According to r2SCAN, orthorhombic MnPt4 in Cmmm has a maximum local moment m_max of 4.09 μB, a saturation magnetic polarisation J_s of 0.77 T, an abs((N_↑ − N_↓)/(N_↑ + N_↓)) at E_F of 23 % and a magnetic energy difference ΔE = E_other − E_FM (lowest-energy other order) of 11 meV per magnetic atom. In experiments on LiCaPO4 (P31c), the volume is 11.63 Å³/atom (diffraction). At the r2SCAN level, hexagonal LiCaPO4 in P61 shows a cell volume per atom of 11.5 Å³/atom.